rhombohedral C3 Si1 Zr8 (R-3m), 12 GPa / GGA-PBEsol / average volume per atom: 16.6 Å³ per atom
cubic Ag3 O4 P1 (P-43n), uniaxial ε_[001] = +1.6%, ε⊥ = 0 / GGA-PBEsol (remark: doubtful: the gap is so narrow that the bands may be crossed or inverted) / calculated band gap: 0.06 eV
monoclinic Br6 C2 Se1 (P21/m), 3 GPa / GW (G₀W₀@r2SCAN) / calculated minimum direct energy gap: 1.990 eV
Co2IrNi3Ga2 (P-4m2) / GGA-PBEsol / mass density: 11.19 g/cm^3 / mean nearest-neighbor separation: 2.496 Å / lattice constant a: 3.648 Å / unit-cell parameter c: 6.977 Å / average of the 12 shortest interatomic distances from the Co site: 2.542 Å
monoclinic C18H10Cl2O2S2 (P21/c) / TM (remark: doubtful: it includes the strain energy of another functional's geometry) / ΔHf: -0.14 eV/atom
monoclinic Ag1 Ga4 Ni1 Pt2 (Pm) / HSE12s / calculated band gap: 0.00 eV
tetragonal Mn1 Pt9 Zr2 (P4/mmm) / AM05 (remark: doubtful: it includes the strain energy of another functional's geometry) / ΔHf: -0.80 eV/atom
beta-TeO2 / r2SCAN+D3(BJ) / electron effective mass m*: 0.52 m₀
trigonal Ge4 Si7 Sn1 (P3m1), under biaxial strain of +3% in the (0001) plane / HSE / calculated band gap: 0.42 eV
BaSiO3 (P212121) / SCAN0 / calculated minimum direct energy gap: 7.511 eV / optical transition energy (median): 14.35 eV
tetragonal Co1 Fe4 Ga5 (P4/mmm) / v2-sregTM / calculated band gap: 0.00 eV
CaPtInSn (Cmc21), at 2 GPa / OFR2 / average volume per atom: 21.6 Å³ per atom
monoclinic Au1 Bi2 Cu4 Ni5 (Cm) / GGA-PBEsol / mass density: 11.89 g/cm^3 / mean nearest-neighbor separation: 2.541 Å / lattice constant a: 14.31 Å / b: 4.345 Å / unit-cell parameter c: 5.682 Å / β (conventional cell): 113.2 degrees
Mo2Mn (I4/mmm) / r²SCAN (remark: not the ground state) / mass density: 9.169 g/cm^3 / mean nearest-neighbor separation: 2.672 Å / lattice constant a: 3.129 Å / unit-cell parameter c: 9.135 Å / average of the 14 shortest interatomic distances from the Mo site: 2.861 Å
delafossite AgAlO2 (R-3m), uniaxial [11-20] strain of +0.75% / HLE16 (remark: doubtful) / hole effective mass mh* harmonically averaged over directions: 1.863 m₀
tetragonal Co3 Mn2 Ni5 (P4/mmm) / PBEsol+DMFT / largest screened d-shell local moment in the paramagnetic phase: 2.302 Bohr magnetons / maximum equal-time d-shell moment: 2.874 Bohr magnetons
Cu3AsSe4 (I-42m), +3.6% shear strain between [100] and [001] / HSE / density of states N(E) averaged over approximately EF ± 0.2 eV: 0.059 states/eV per atom
monoclinic C34H28N4 (C2/m), 1.5 GPa / BEEF-vdW / average volume per atom: 9.5 Å³ per atom; vs measured: C34H28N4 (C2/m) at ambient pressure: volume = 10.25 Å³/atom (296 K, diffraction)
La3ScTi5Ga6 (F222) / GGA-PBEsol / magnetic moment: 0.31 μB per atom
CH4N2O (P21/c) / HSE06+D3 (remark: doubtful: two programs disagree under rVV10) / lattice constant a: 3.646 Å
NaSnF2Cl (P21/m) / LDA (remark: doubtful) / hole effective mass mh* harmonically averaged over directions: 1.594 m₀
W2S3Se (Cm), +1.2% biaxial strain in the (100) plane / SevenNet-0+D3(BJ) (machine-learned potential) / elastic strain energy: 4.095 meV per atom / average in-plane stress (σxx + σyy)/2 (tensile > 0): 2.991 GPa
zinc-blende InSb (F-43m), +0.8% biaxial strain in the (110) plane / TPSS / elastic strain energy: 0.646 meV per atom / average in-plane stress (σxx + σyy)/2 (tensile > 0): 0.583 GPa
rhombohedral As1 Cs3 Cu1 Rb2 Sb1 (R3m) / PBEsol+D3(BJ) (remark: doubtful: it includes the strain energy of another functional's geometry) / ΔHf: -0.35 eV/atom